Ni₂ZnNb₂O₈ in C2/c / PBE+U / cell parameter a 9.694 Å / b-axis length 6.697 Å / lattice parameter c 9.591 Å / β angle of the conventional unit cell 107.9 deg
Si₂GeO₆ in C2, [100] axis strained by +1.5%, remaining dimensions unchanged / PBE (remark: doubtful) / hole eff. mass (directional harmonic avg.) 3.528 m_0
WN (tungsten mononitride) in I4/mmm / PBE (remark: doubtful: it includes the strain energy of another functional's geometry) / heat of formation -0.1 eV/atom [observed: WN (phase not stated): formation enthalpy -24 kJ/mol, or -0.124 eV/atom]
ilmenite cadmium metatitanate in R-3, -2% (0001) biaxial strain / HSE06 / theoretical band gap E_g 4.6 eV [observed: CdTiO3 (R-3): band gap 4.0 eV (film, 151.04 nm, UV-Vis transmission)]
Si₄GeSn₃ in P2, uniaxial strain ε = +2% along [010] / r2SCAN / cell parameter a 5.830 Å / b-axis length 6.037 Å / lattice parameter c 5.844 Å / crystal density 4.368 g/cc / mean distance to the closest neighbouring atom 2.494 Å / min. Ge–1NN distance 2.472 Å
Cd₅Zn₅S₂Te₈ in Cm, -1% (100) biaxial strain / Stillinger-Weber (force field) / average volume per atom 29 Å^3/atom
TiMo in Cmmm / LDA (remark: doubtful: it includes the strain energy of another functional's geometry) / total energy with respect to the Pmm2 structure -7.09 meV atom⁻¹
cubic HfO2 in Fm-3m / HSE06@PBE / theoretical band gap E_g 5.6 eV [observed: HfO2 (phase not stated): band gap 5.8 eV]